First-principles data

## Cd5HgSe2Te4 (space group #5)
PET-MAD-S 1.6+D3(BJ) (machine-learned potential) results
GH: 12.69 GPa
E_Hill: 34.64 GPa
ω_max(Γ) of the simulation cell: 170.8 1/cm
energy of mixing ΔE_mix (reference states: Hg3SeTe2 and Cd3SeTe2, both in space group I-4m2): 4.200 meV per atom
Poisson's ratio (Hill): 0.365
longitudinal wave velocity of the polycrystalline aggregate: 3.129 km/s

## Mg2GeO4 (space group #121)
PBEsol results
GH: 28.24 GPa
E_Hill: 75.93 GPa
elastic tensor component C11: 118.6 GPa
elastic tensor component C12: 73.20 GPa
elastic tensor component C13: 71.80 GPa
experiment: Mg2GeO4 (spinel, Fd-3m): shear modulus = 110 GPa (single crystal, 298 K)

## Sr2HfS4 (space group #139)
LDA results
GH: 34.19 GPa
E_Hill: 88.63 GPa
elastic tensor component C11: 156.0 GPa
elastic tensor component C12: 26.22 GPa
elastic tensor component C13: 37.28 GPa

## Ag3In (space group #187)
PET-OMAD-S (machine-learned potential) results
GH: 28.10 GPa
E_Hill: 76.30 GPa
elastic tensor component C11: 118.8 GPa
elastic tensor component C12: 77.07 GPa
elastic tensor component C13: 67.76 GPa
elastic tensor component C33: 143.3 GPa
experiment: Ag3In (alloy, P63/mmc): Young's modulus = 82.3 GPa (303 K, nanoindentation)

## ordered Mg0.5Zn0.5Pd (space group #123)
SevenNet-0 (machine-learned potential) results
remark: doubtful: it relaxed to a cell whose proportions differ from the given one's by over 8%
GH: 21.68 GPa
E_Hill: 61.30 GPa
elastic tensor component C11: 126.1 GPa
elastic tensor component C12: 113.9 GPa
elastic tensor component C13: 113.5 GPa
elastic tensor component C33: 134.1 GPa

## CaPd2SiAs (space group I4mm)
PET-OMat-S (machine-learned potential) results
GH: 34.10 GPa
E_Hill: 91.55 GPa
elastic tensor component C11: 151.7 GPa
elastic tensor component C12: 49.88 GPa
elastic tensor component C13: 78.93 GPa
elastic tensor component C33: 158.7 GPa

## MgZnSn2As4 (space group I-4)
MACE-MPA-0 (machine-learned potential) results
GH: 19.66 GPa
E_Hill: 52.79 GPa
elastic tensor component C11: 72.96 GPa
elastic tensor component C12: 47.45 GPa
elastic tensor component C13: 47.48 GPa
elastic tensor component C33: 71.69 GPa

## TaW2MoP4 (space group Amm2)
PET-MAD-S 1.6 (machine-learned potential) results
GH: 123.7 GPa
E_Hill: 310.7 GPa
Poisson's ratio (Hill): 0.256
longitudinal wave velocity of the polycrystalline aggregate: 5.914 km/s
aggregate shear-wave velocity VS: 3.388 km/s
Debye temperature from elastic constants: 456.4 K

## ordered CuIn0.5Al0.5O2 (space group #12)
PBEsol results
GH: 54.08 GPa
E_Hill: 145.2 GPa
Poisson's ratio (Hill): 0.342
longitudinal wave velocity of the polycrystalline aggregate: 6.206 km/s
aggregate shear-wave velocity VS: 3.039 km/s

## Cd2HgZnSe3S (space group Pmm2)
Stillinger-Weber (force field) results
GH: 29.85 GPa
E_Hill: 76.98 GPa
ω_max(Γ) of the simulation cell: 418.6 1/cm
energy of mixing ΔE_mix (reference states: Cd2HgZnSe4 and Cd2HgZnS4, both in space group Pmm2): 4.171 meV per atom
Poisson's ratio (Hill): 0.289
longitudinal wave velocity of the polycrystalline aggregate: 4.050 km/s

## YGaSe3 (space group #156)
MACE-MPA-0+D3(BJ) (machine-learned potential) results
GH: 15.05 GPa
E_Hill: 38.72 GPa
elastic tensor component C11: 66.57 GPa
elastic tensor component C12: 25.05 GPa
elastic tensor component C13: 18.12 GPa
elastic tensor component C33: 33.98 GPa

## ordered Ga0.75Al0.25As0.75Sb0.25 (space group #38)
PBEsol results
GH: 38.35 GPa
E_Hill: 96.03 GPa
Poisson's ratio (Hill): 0.252
hardness (Vickers, empirical estimate): 5.791 GPa
longitudinal wave velocity of the polycrystalline aggregate: 4.804 km/s

## ordered Ni2Sn0.5Si0.5O4 (space group #216)
PBEsol results
GH: 53.89 GPa
E_Hill: 148.0 GPa
ω_max(Γ) of the simulation cell: 727.7 1/cm
maximum site-projected spin moment: 1.557 Bohr magnetons
energy of mixing ΔE_mix (reference states: Ni2SiO4 and Ni2SnO4, both in space group Fd-3m): 20.82 meV per atom
Poisson's ratio (Hill): 0.373

## KLiZnSe2 (space group I-4m2)
PBEsol results
GH: 15.45 GPa
E_Hill: 39.32 GPa
elastic tensor component C11: 71.55 GPa
elastic tensor component C12: 8.78 GPa
elastic tensor component C13: 13.77 GPa

## Cd6STe5 (space group #21)
Stillinger-Weber (force field) results
GH: 22.08 GPa
E_Hill: 56.95 GPa
Poisson's ratio (Hill): 0.290
longitudinal wave velocity of the polycrystalline aggregate: 3.600 km/s
aggregate shear-wave velocity VS: 1.958 km/s
Debye temperature from elastic constants: 204.2 K

## Sc2MoAl3 (space group R-3m)
PET-OMAD-S (machine-learned potential) results
GH: 51.62 GPa
E_Hill: 131.4 GPa
elastic tensor component C11: 156.7 GPa
elastic tensor component C12: 56.97 GPa
elastic tensor component C13: 63.40 GPa
elastic tensor component C33: 191.4 GPa

## V4AlSnC2 (space group #187)
PET-MAD-S 1.6 (machine-learned potential) results
GH: 107.6 GPa
E_Hill: 260.7 GPa
elastic tensor component C11: 281.6 GPa
elastic tensor component C12: 72.07 GPa
elastic tensor component C13: 90.59 GPa
elastic tensor component C33: 289.8 GPa

## Zr3Ti3Ge2P (space group #189)
MACE-MPA-0 (machine-learned potential) results
GH: 88.56 GPa
E_Hill: 220.7 GPa
elastic tensor component C11: 260.8 GPa
elastic tensor component C12: 93.99 GPa
elastic tensor component C13: 99.06 GPa
elastic tensor component C33: 205.8 GPa

## Nb2TaVC2 (space group #8)
PET-OMat-S (machine-learned potential) results
GH: 88.12 GPa
E_Hill: 232.7 GPa
Poisson's ratio (Hill): 0.320
longitudinal wave velocity of the polycrystalline aggregate: 6.050 km/s
aggregate shear-wave velocity VS: 3.113 km/s
Debye temperature from elastic constants: 436.5 K

## ordered HgS0.4Se0.6 (space group #44)
PET-MAD-S 1.6 (machine-learned potential) results
GH: 12.97 GPa
E_Hill: 35.75 GPa
Poisson's ratio (Hill): 0.379
longitudinal wave velocity of the polycrystalline aggregate: 2.944 km/s
aggregate shear-wave velocity VS: 1.301 km/s
Debye temperature from elastic constants: 143.5 K

## Cs2LiInF6 (space group #164)
optB88-vdW results
GH: 13.42 GPa
E_Hill: 35.35 GPa
elastic tensor component C11: 52.67 GPa
elastic tensor component C12: 23.62 GPa
elastic tensor component C13: 14.67 GPa

## AgIr2Cu (space group #123)
PET-OMat-S (machine-learned potential) results
GH: 54.13 GPa
E_Hill: 148.3 GPa
elastic tensor component C11: 305.3 GPa
elastic tensor component C12: 170.3 GPa
elastic tensor component C13: 161.5 GPa
elastic tensor component C33: 189.7 GPa

## CaGa2SiN4 (space group #121)
PET-MAD-S 1.6 (machine-learned potential) results
GH: 78.69 GPa
E_Hill: 202.8 GPa
elastic tensor component C11: 309.3 GPa
elastic tensor component C12: 112.2 GPa
elastic tensor component C13: 141.8 GPa
elastic tensor component C33: 147.5 GPa

## BaSr2SnO (space group #123)
LDA results
GH: 35.43 GPa
E_Hill: 86.26 GPa
ω_max(Γ) of the simulation cell: 262.2 1/cm
energy of mixing ΔE_mix (reference states: Ba3SnO and Sr3SnO, both in space group Pm-3m): 25.43 meV per atom
Poisson's ratio (Hill): 0.217
longitudinal wave velocity of the polycrystalline aggregate: 4.231 km/s

## Na3Ag3Sb2 (space group #166)
MACE-MPA-0 (machine-learned potential) results
GH: 12.88 GPa
E_Hill: 33.67 GPa
elastic tensor component C11: 47.85 GPa
elastic tensor component C12: 17.39 GPa
elastic tensor component C13: 18.37 GPa
elastic tensor component C33: 59.08 GPa

## ordered Sn0.1Ge0.9 (space group #160)
MACE-MPA-0 (machine-learned potential) results
GH: 35.20 GPa
E_Hill: 90.17 GPa
elastic tensor component C11: 120.2 GPa
elastic tensor component C12: 44.60 GPa
elastic tensor component C13: 39.19 GPa
elastic tensor component C33: 130.9 GPa

## NbWV2Ge2 (space group #99)
PET-MAD-S 1.6 (machine-learned potential) results
remark: doubtful: the cell is unstable against strain in DFT
GH: 47.18 GPa
E_Hill: 130.9 GPa
elastic tensor component C11: 224.8 GPa
elastic tensor component C12: 222.7 GPa
elastic tensor component C13: 117.0 GPa
elastic tensor component C33: 376.5 GPa

## AuAsSe4 (space group #2)
HSE06+D3(BJ) results
GH: 10.42 GPa
E_Hill: 26.68 GPa
ω_max(Γ) of the simulation cell: 333.1 1/cm
Poisson's ratio (Hill): 0.280

## Cd3InAlS6 (space group #160)
rVV10 results
GH: 11.66 GPa
E_Hill: 32.59 GPa
elastic tensor component C11: 65.51 GPa
elastic tensor component C12: 47.49 GPa
elastic tensor component C13: 41.93 GPa
elastic tensor component C33: 88.46 GPa

## NiCuAg3 (space group #8)
PET-OMat-S (machine-learned potential) results
GH: 18.67 GPa
E_Hill: 52.93 GPa
ω_max(Γ) of the simulation cell: 189.4 1/cm
energy of mixing ΔE_mix (reference states: NiCu4 and NiAg4, both in space group I4/m): 53.18 meV per atom
Poisson's ratio (Hill): 0.418
longitudinal wave velocity of the polycrystalline aggregate: 3.679 km/s

## ordered CaTe0.2Se0.8 (space group #71)
MACE-MPA-0 (machine-learned potential) results
GH: 30.14 GPa
E_Hill: 73.99 GPa
Poisson's ratio (Hill): 0.228
longitudinal wave velocity of the polycrystalline aggregate: 4.716 km/s
aggregate shear-wave velocity VS: 2.800 km/s
Debye temperature from elastic constants: 304.7 K

## Ru2NiGa (space group #123)
PET-OMat-S (machine-learned potential) results
GH: 94.51 GPa
E_Hill: 248.4 GPa
elastic tensor component C11: 397.9 GPa
elastic tensor component C12: 88.29 GPa
elastic tensor component C13: 190.7 GPa
elastic tensor component C33: 272.3 GPa